DFT results

Bi<sub>7</sub>As<sub>3</sub> (Cm, No. 8) by PBE → volume 32.6 Å³/atom
MoSSe (P6<sub>3</sub>mc, No. 186), +1.6% uniaxial deformation along [1-100], cell otherwise fixed by PBE+D3(BJ) → mean distance to the nearest neighbour 2.446 Å, shortest distance from Mo to its first shell of neighbours 2.406 Å, longest distance from Mo to its first shell of neighbours 2.537 Å
Li<sub>5</sub>NCl<sub>2</sub> (R-3m, No. 166), under an applied pressure of 6 GPa by r2SCAN → theoretical band gap 2.38 eV
ordered FeGa<sub>1.5</sub>Al<sub>1.5</sub> (P2/m, No. 10), +1.5% biaxial strain parallel to (001), zero out-of-plane strain by PBE → mean distance to the nearest neighbour 2.400 Å, shortest distance from Fe to its first shell of neighbours 2.376 Å, longest distance from Fe to its first shell of neighbours 2.800 Å
NaLaTi2O6 (I-42m), -0.75% uniaxial strain along [001] by PBEsol → energy relative to the unstrained cell 0.618 meV/atom, uniaxial stress, positive in tension -2.177 GPa
alpha-elemental magnesium, biaxial ε<sub>∥</sub> = +3%, (10-10) plane by PET-OMAD-S (machine-learned potential) (remark: without LO-TO splitting) → highest zone-center phonon 236 cm-1 [experimental value: unstrained Mg (hcp, P63/mmc): highest zone-centre phonon 241 cm⁻¹ (290 K, Γ3+ mode, from force-constant fit to measured phonon data)]
ordered Ga<sub>0.6</sub>Al<sub>0.4</sub>As (I-4m2, No. 119) by WC → electron effective mass 0.05 m_e
4H-zinc monosulfide (P6<sub>3</sub>mc, No. 186) by Stillinger-Weber (force field) → volume 19.7 Å³/atom [experimental value: volume 19.81 Å³/atom (4-layer polytype, diffraction)]
InAl3O6 (R3) by SevenNet-l3i5+D3(BJ) (machine-learned potential) → bulk modulus 209 GPa
TiN (Fm-3m), on the lattice of HfN by SevenNet-0 (machine-learned potential) → bulk modulus 102 GPa [experimental value: unstrained TiN (Fm-3m): bulk modulus 277 GPa]
Sn<sub>2</sub>Ag<sub>3</sub>Au<sub>3</sub> (Pmm2, No. 25) by PBE → density of states within about 0.2 eV of the Fermi level 0.271 states/eV per atom
ZnO (P42/mnm), at 6 GPa by GW (G0W0@PBEsol) → theoretical smallest direct gap 2.080 eV [experimental value: ZnO (wurtzite, P63mc) at ambient pressure: band gap 3.35 eV (300 K, direct)]
Zn<sub>2</sub>SrGe<sub>2</sub> (I4/mmm, No. 139), under an applied pressure of 0.5 GPa by PBE → volume 20.9 Å³/atom
ZnNiLa<sub>2</sub>Sb<sub>4</sub> (P-4m2, No. 115), under an applied pressure of 4 GPa by PBE → density of states within about 0.2 eV of the Fermi level 0.326 states/eV per atom
ordered In<sub>0.5</sub>Ga<sub>0.5</sub>P<sub>0.5</sub>Sb<sub>0.5</sub> (P3m1, No. 156) by PET-OMat-S (machine-learned potential) → volume 28.4 Å³/atom
CoPtPdNi (Pm), -0.5% biaxial strain in the (001) plane by PBE → magnetic moment 0.83 μB/atom